B1 chromium mononitride by HSE → ω_max(Γ) with LO-TO splitting 701 cm-1, ω_LO(Γ) 701 cm-1
kyawthuite (bismuth antimonate) by PBE0 → ω_max(Γ) with LO-TO splitting 803 cm-1
Ru2VSi (Fm-3m) by RPBE (remark: in its own antiferromagnetic order) → magnetization M 0.00 Bohr magnetons per atom
antifluorite disodium oxide by GGA-PBE → cell length a 5.591 Å; vs experiment: a = 5.55 Å (295 K)
dolomite CaMg(CO3)2 (R-3) by r²SCAN → G_iso 47.7 GPa, effective isotropic Young modulus Y 123 GPa, isotropic Poisson ratio ν 0.293, elastic stiffness coefficient c11 212 GPa, elastic stiffness coefficient c12 71.9 GPa, elastic stiffness coefficient c13 62.3 GPa; vs experiment: shear modulus 45 GPa (dolomite, isotropic polycrystalline average), Young's modulus 116.6 GPa (dolomite), Poisson's ratio 0.295 (dolomite), C11 205 GPa (dolomite, 298 K), C12 71 GPa (ultrasonic), C13 57.4 GPa (ultrasonic)
rock-salt ytterbium monosulfide (Fm-3m) by optB86b-vdW → B_0 69 GPa; vs experiment: bulk modulus 72 GPa (powder, high-pressure X-ray diffraction)
chalcopyrite cadmium tin phosphide (I-42d) by r²SCAN+D3 → longitudinal sound speed c_l 4.76 km s⁻¹, transverse elastic wave velocity 2.56 km s⁻¹, Debye temperature θ_D 287 K; vs experiment: Debye temperature 264 K (chalcopyrite)
Sr2CaWO6 (P21/c) by PBE0 → cell length a 5.751 Å, b lattice parameter 5.877 Å, length of lattice vector c 10.017 Å, ∠(a, c) 125.20 deg; vs experiment: a = 5.77, b = 5.854 Å (powder X-ray diffraction, on the paper's own axes)